{"formula": "Sn8S2Se3Te3", "sg": "Pmm2", "xc": "HSE06 hybrid DFT", "computed band-gap energy [eV]": 0.25}
{"formula": "Sr2PtSeO6", "sg": "C2/m", "xc": "DFT (PBEsol)", "D_calc [g/cm³]": 6.104, "average nearest-neighbour interatomic distance [Å]": 1.985, "cell length a [Å]": 10.49, "b-axis length [Å]": 5.329, "unit-cell parameter c [Å]": 5.717, "angle between the a and c axes of the conventional cell [degrees]": 111.8}
{"formula": "intermetallic TiTaCo6", "sg": "P4/mmm", "case": "under uniaxial strain of +2% in the [100] direction, other dimensions fixed", "xc": "DFT (PBEsol)", "computed band-gap energy [eV]": 0.00}
{"formula": "ferroelectric lithium tantalate", "xc": "DFT-LDA", "computed band-gap energy [eV]": 3.68, "experimental value": "optical gap = 4.64 eV (single crystal, optical absorption)"}
{"formula": "Ta2Mo2S5Te3", "sg": "Cm", "xc": "PBE+D3(BJ)", "computed band-gap energy [eV]": 0.00}
{"formula": "lead calcium titanium oxide (PbCaTi2O6)", "sg": "P4/mmm", "xc": "r2SCAN meta-GGA", "cell length a [Å]": 5.517, "unit-cell parameter c [Å]": 3.897, "D_calc [g/cm³]": 6.145, "average nearest-neighbour interatomic distance [Å]": 2.109}
{"formula": "Sn2GeSiO8", "sg": "Pmmm", "case": "+1.6% uniaxial strain along [100]", "xc": "DFT (PBE)", "first-shell Si bond distance (max.) [Å]": 1.940, "mean strain normal to the load axis [%]": -0.587}
{"formula": "hafnium zirconium sulfide (Hf3Zr2S10)", "sg": "C2/m", "case": "-1% [010] uniaxial strain", "xc": "DFT (PBE)", "effective mass of electrons [m_e]": 0.53}
{"formula": "lead titanium tin oxide (Pb3Ti2SnO9)", "sg": "Pm", "xc": "PBE+U", "remark": "doubtful", "harmonic mean of the directional hole effective masses [m_e]": 0.595}
{"formula": "intermetallic MnRu2Co", "sg": "P3m1", "case": "lattice parameters set to MnFe2Co values", "xc": "DFT (PBE)", "electronic DOS in a window of about ±0.2 eV centered on the Fermi energy [states/eV per atom]": 0.935, "avg. Fermi velocity v_F [10⁵ m/s]": 3.970}
{"formula": "MgZn5O6", "sg": "P-3m1", "case": "-3% uniaxial strain along [11-20]", "xc": "DFT (PBE)", "effective mass of electrons [m_e]": 0.20}
{"formula": "HgZn7SeTe7", "sg": "Pm", "xc": "DFT (PBEsol)", "harmonic mean of the directional hole effective masses [m_e]": 0.183}
{"formula": "indium gallium aluminum antimonide (InGaAlSb3)", "sg": "Imm2", "xc": "PET-OMAD-S (machine-learned potential)", "mean atomic volume [Å3/atom]": 30.7}
{"formula": "CaCdSi2O6", "sg": "C2/c", "xc": "SevenNet-0 (machine-learned potential)", "ΔH_f [eV/atom]": -2.59}
{"formula": "Cs2LiGaBr6", "sg": "P4/mmm", "xc": "SevenNet-l3i5 (machine-learned potential)", "incompressibility [GPa]": 14}
{"formula": "bismuth tantalum bromide (BiTaBr8)", "sg": "P2/m", "xc": "PET-OMat-S+D3(BJ) (machine-learned potential)", "mean atomic volume [Å3/atom]": 32.0}
{"formula": "HfTiGeSi3", "sg": "C2", "case": "(001)-plane biaxial strain: -1.2%", "xc": "PW91", "electronic DOS in a window of about ±0.2 eV centered on the Fermi energy [states/eV per atom]": 0.351}
{"formula": "mu-Nb6Co7", "sg": "R-3m", "case": "+1% biaxial strain in the (0001) plane", "xc": "DFT (PBEsol)", "computed band-gap energy [eV]": 0.00}
{"formula": "ScN (scandium nitride)", "sg": "F-43m", "case": "lattice parameters set to GaN values", "xc": "DFT (PBE)", "remark": "without LO-TO splitting", "highest phonon wavenumber at q = 0 (without LO–TO splitting) [cm-1]": 674, "experimental value": "ScN (Fm-3m): highest zone-centre phonon = 340.7 cm⁻¹ (film, spectroscopic ellipsometry)"}
{"formula": "indium aluminum antimonide (InAlSb2)", "sg": "R3m", "case": "lattice parameters set to InGaSb2 values", "xc": "DFT (PBE)", "C33 [GPa]": 82.39, "C44 [GPa]": 20.96, "ν_H": 0.261, "polycrystalline P-wave velocity [km s⁻¹]": 3.894, "speed of sound (shear waves, polycrystal) [km s⁻¹]": 2.213, "Debye temperature Θ_D from the average sound velocity [K]": 227.8}
{"formula": "HgZnTe2", "sg": "P3m1", "xc": "PBE+D3", "mean atomic volume [Å3/atom]": 31.6}
{"formula": "VWCAs", "sg": "R3m", "xc": "PET-OMAD-S (machine-learned potential)", "min. optical phonon freq. at Γ (imag. as negative) [cm-1]": 114.5}
{"formula": "LiGaAsCl", "sg": "I2_12_12_1", "case": "(010)-plane biaxial strain: +1%", "xc": "HSE06@PBE", "computed band-gap energy [eV]": 1.91}
{"formula": "Heusler LiAg2Sn", "sg": "Fm-3m", "xc": "PET-MAD-S 1.6 (machine-learned potential)", "mean atomic volume [Å3/atom]": 18.1, "experimental value": "volume = 17.90 Å³/atom (293 K, diffraction)"}